When SiP$_2$O$_7$ (silicon diphosphate) (space group P6$_3$/m) ((0001) biaxial strain, ε = +2%) is calculated with MACE-MPA-0 (machine-learned potential), the atomic volume is 12 Å^3/atom. Experimentally, unstrained SiP2O7 (P21/c) has a volume of 10.88 Å³/atom (diffraction). We ran PET-MAD-S 1.6 (machine-learned potential) on ordered Sn$_{1.5}$Ge$_{0.5}$Pb$_5$ (space group R3m) (remark: without LO-TO splitting) and found that its top zone-centre optical mode is 173 cm-1. When CTe$_2$ (carbon ditelluride) (space group P4$_2$/mnm) is calculated with r2SCAN+D3(BJ) (remark: doubtful: two programs disagree under rVV10), the m$_e$* is 0.65 m_e. When Cr5 V3 (space group Cmmm) is calculated with PBEsol, the heat of formation is -0.1 eV atom⁻¹. We ran HSE06+D3 on C2 Hg1 N2 S2 (space group C2/m) and found that its calculated direct band gap is 3.618 eV and its directional harmonic mean hole mass ⟨1/m$_h$*⟩⁻¹ is 1.228 m_e. We ran DD-RSH-CAM on Sc4SSeTe4 (space group Cm) and found that its calculated band gap is 1.3 eV. We ran vdW-DF3-opt2 on Nb3 Se2 Te4 (space group P$\bar{6}$m2) and found that its heat of formation is -0.5 eV atom⁻¹. When Al1 C2 Fe6 Sn1 (space group P4/mmm) (ordering with P4/mmm symmetry, 33% of pairs unlike) is calculated with r²SCAN, the total magnetic moment per atom is 1.1 Bohr magnetons per atom.